DFT results

At the DFT-PBE level, rock salt chromium mononitride [Fm-3m] (remark: not the ground state) shows a DOS within ~0.2 eV of EF of 1.172 states/eV per atom, a mean Fermi speed of 2.143 10⁵ m/s, a spin polarisation in the vicinity of the Fermi level of 71.31 % and a highest spin moment of any atom of 2.294 Bohr magnetons. In the lab, it shows an ordered moment of 2.4 μB (for Cr, in the orthorhombic phase below the Néel point, by neutron diffraction).
At the DFT-r2SCAN level, Sc2Ti2O7 [C2/m] (+1.5% strain along [100], no Poisson relaxation) shows a calculated Eg^dir of 4.314 eV.
At the DFT-PBEsol level, rubidium iron tetrafluoride (RbFeF4) [P4/mmm] ((001)-plane biaxial strain: +2%) (remark: doubtful: the result may have an error that comes from the set-up or the analysis) shows a highest spin moment of any atom of 3.741 Bohr magnetons.
According to DFT-PBEsol, BiPTa2O4S4 [Cm] has an avg. 1NN shell distance (S site) of 2.362 angstrom.